First-principles data

Ca2SrAs2P (Amm2, orthorhombic) was studied in TM, where its energy of mixing ΔE_mix (reference states: Ca3As2P and Sr3As2P, both in space group P-62m) equals 11.78 meV/atom.

AlAuZr (P63/mmc, hexagonal) (-1.5% uniaxial strain along [11-20]) was studied in DFT (r2SCAN) (remark: without LO-TO splitting), where its ω_max(Γ) equals 342 cm^-1.

PtLaGe3 (I4mm, tetragonal) was studied in AM05, where its volume equals 19.8 Å^3/atom.

Within DFT-PBEsol, AuRh2Ge (P4/mmm, tetragonal) (remark: without LO-TO splitting) is found to have an ω_max(Γ) of 242 cm^-1.

CoMgGe (P4/nmm, tetragonal) (-0.75% biaxial strain in the (001) plane) was studied in DFT-PBEsol, where its density of electronic states g(E) within roughly 0.2 eV on either side of the Fermi level equals 0.556 states/eV per atom, its E(ε) − E(0) equals 0.799 meV/atom and its average in-plane normal stress (+ tensile, − compressive) equals -1.438 GPa.

NiPtRuSi3 (R3m, rhombohedral) was studied in r2SCAN+rVV10, where its density of electronic states g(E) within roughly 0.2 eV on either side of the Fermi level equals 0.592 states/eV per atom.

Within MS2, Ru3Sc2Hf (P4/mmm, tetragonal) is found to have a calculated E_g of 0.00 eV.

AlLa3O (Pm-3m, cubic) was studied in MACE-MPA-0 (machine-learned potential), where its softest optical mode frequency at q = 0 (negative if unstable) equals 55.29 cm^-1.

Within DFT (r2SCAN), SnSi5C6 (P3m1, trigonal) (-0.8% biaxial strain in the (0001) plane) is found to have a calculated E_g of 0.99 eV.

Within DFT (LDA), ZnNa2SiSe4 (I-4, tetragonal) is found to have a ΔE_f of -0.77 eV atom⁻¹.

cubic perovskite SrSiO3 (at 15 GPa) was studied in SG4, where its static dielectric constant equals 14.3. Experimentally, SrSiO3 (C2/c) at ambient pressure has a static permittivity of 7 (approximate value).

rock-salt GaP (Fm-3m) was studied in DFT (LDA) (remark: without LO-TO splitting), where its ω_max(Γ) equals 176 cm^-1. In experiments on GaP (zinc blende, F-43m), the highest zone-centre phonon is 367 cm⁻¹ (Raman spectroscopy).

WZrCrN3 (P3m1, trigonal) was studied in DFT-PBEsol, where its ΔE_f equals -0.82 eV atom⁻¹.

Pb3CdS2Se2 (R3m) was studied in DFT-PBEsol, where its volume equals 25.4 Å^3/atom.

RuLu2LiO6 (P21/c, monoclinic) was studied in DFT-PBEsol (remark: without LO-TO splitting), where its ω_max(Γ) equals 674 cm^-1.

BaAuSn3 (I4mm) was studied in DFT-PBEsol, where its ρ_ph(300 K) in the ab plane equals 14.53 μΩ cm, its phonon-limited resistivity along the c axis at 300 K equals 76.76 μΩ cm, its λ equals 0.314 and its mean free path of electrons at 300 K equals 12.47 nm.